Simulation summary

crystal	symmetry	system	theory	result	experimental value
CoPt	#221	on the lattice of CoFe	RPBE	density of electronic states g(E) within roughly 0.2 eV on either side of the Fermi level 1.666 states/eV per atom; spin polarisation in the vicinity of the Fermi level -67.49 %; largest local magnetic moment (spin contribution) 1.755 μ_B	unstrained CoPt (P4/mmm): ordered moment = 1.7 μB (powder, for Co, neutron diffraction)
MoPtSe4	#187	-	rVV10	density of electronic states g(E) within roughly 0.2 eV on either side of the Fermi level 0.569 states/eV per atom	-
AgIn2	#160	-	revPBE	density of electronic states g(E) within roughly 0.2 eV on either side of the Fermi level 0.425 states/eV per atom	-
Cu2NiRh2	#71	-	PBEsol	density of electronic states g(E) within roughly 0.2 eV on either side of the Fermi level 1.373 states/eV per atom	-
C2HfTa	#123	-	revPBE	density of electronic states g(E) within roughly 0.2 eV on either side of the Fermi level 0.273 states/eV per atom; Fermi velocity averaged over the Fermi surface 7.952 10⁵ m/s	-
CuO	#131	-	AM05	density of electronic states g(E) within roughly 0.2 eV on either side of the Fermi level 0.556 states/eV per atom; Fermi velocity averaged over the Fermi surface 2.971 10⁵ m/s	-
AgTi2	#139	-	PBEsol	density of electronic states g(E) within roughly 0.2 eV on either side of the Fermi level 0.702 states/eV per atom; Fermi velocity averaged over the Fermi surface 3.381 10⁵ m/s	-
Cd2CuO4Sn	#99	-	LDA+U	density of electronic states g(E) within roughly 0.2 eV on either side of the Fermi level 0.167 states/eV per atom	-
LaLi4Rb	#191	-	LDA	density of electronic states g(E) within roughly 0.2 eV on either side of the Fermi level 0.872 states/eV per atom	-
HfTi3Si2Ge2	Pmmm	-	PBE	density of electronic states g(E) within roughly 0.2 eV on either side of the Fermi level 0.580 states/eV per atom	-
N2RuW	#156	-	r2SCAN	density of electronic states g(E) within roughly 0.2 eV on either side of the Fermi level 0.591 states/eV per atom; Fermi velocity averaged over the Fermi surface 3.700 10⁵ m/s	-
CuMg3O4	#221	on the lattice of Mg3CdO4	r2SCAN	density of electronic states g(E) within roughly 0.2 eV on either side of the Fermi level 0.196 states/eV per atom; spin polarisation in the vicinity of the Fermi level -1.27 %; G_Hill 65.68 GPa; Hill Young's modulus EH 160.1 GPa; C11 132.4 GPa; C12 76.04 GPa	-